DFT (PBEsol) run on Pt3Pd2Cu in P-3m1 (remark: without LO-TO splitting) finished: highest-frequency Γ mode without LO–TO splitting = 249 cm-1
SevenNet-l3i5 (machine-learned potential) run on AgTlGeBr6 in P312 (remark: without LO-TO splitting) finished: highest-frequency Γ mode without LO–TO splitting = 199 cm-1
r2SCAN meta-GGA run on beta-Y2Si2O7 in C2/m, biaxially strained by -0.75% in the (100) plane (remark: without LO-TO splitting) finished: highest-frequency Γ mode without LO–TO splitting = 1079 cm-1
r2SCAN meta-GGA run on MgHgZnSe3 in Pmm2 (remark: without LO-TO splitting) finished: highest-frequency Γ mode without LO–TO splitting = 328 cm-1
MACE-MPA-0 (machine-learned potential) run on dhcp Pd, uniaxial strain ε = -0.8% along [11-20] (remark: without LO-TO splitting) finished: highest-frequency Γ mode without LO–TO splitting = 200 cm-1
DFT (PBEsol) run on AuO in I4_1/a (remark: without LO-TO splitting) finished: highest-frequency Γ mode without LO–TO splitting = 629 cm-1
SevenNet-l3i5 (machine-learned potential) run on YRuPO in P4/nmm (remark: without LO-TO splitting) finished: highest-frequency Γ mode without LO–TO splitting = 471 cm-1
r2SCAN meta-GGA run on α-V2O5 in Pmmn, biaxially strained by +3% in the (100) plane (remark: without LO-TO splitting) finished: highest-frequency Γ mode without LO–TO splitting = 1059 cm-1; vs experiment: unstrained V2O5 (layered V2O5 (PDF 41-1426), Pmmn): highest zone-centre phonon 996 cm⁻¹ (powder, operando Raman spectroscopy)
PET-OMat-S (machine-learned potential) run on V6WGe in Pm-3 (remark: without LO-TO splitting) finished: highest-frequency Γ mode without LO–TO splitting = 298 cm-1
GAM run on ordered Mg0.25Cd0.75O in P-43m (remark: without LO-TO splitting) finished: highest-frequency Γ mode without LO–TO splitting = 468 cm-1
DFT (PBEsol) run on ordered Zn0.5Hg0.5Se0.5Te0.5 in P3m1, biaxially strained by -3% in the (001) plane (remark: without LO-TO splitting) finished: highest-frequency Γ mode without LO–TO splitting = 218 cm-1
DFT-LDA run on TeS2 in R-3m (remark: without LO-TO splitting) finished: highest-frequency Γ mode without LO–TO splitting = 291 cm-1
DFT-LDA run on F in Fmmm, at 1 gigapascals (remark: without LO-TO splitting) finished: highest-frequency Γ mode without LO–TO splitting = 909 cm-1
MACE-MPA-0 (machine-learned potential) run on Ta2V3Ni in R-3m (remark: without LO-TO splitting) finished: highest-frequency Γ mode without LO–TO splitting = 239 cm-1
DFT (PBEsol) run on BaZnAl3 in I4mm (remark: without LO-TO splitting) finished: highest-frequency Γ mode without LO–TO splitting = 300 cm-1
r2SCAN meta-GGA run on MgIr2Ga in P4/mmm, biaxially strained by +1.5% in the (100) plane (remark: without LO-TO splitting) finished: highest-frequency Γ mode without LO–TO splitting = 357 cm-1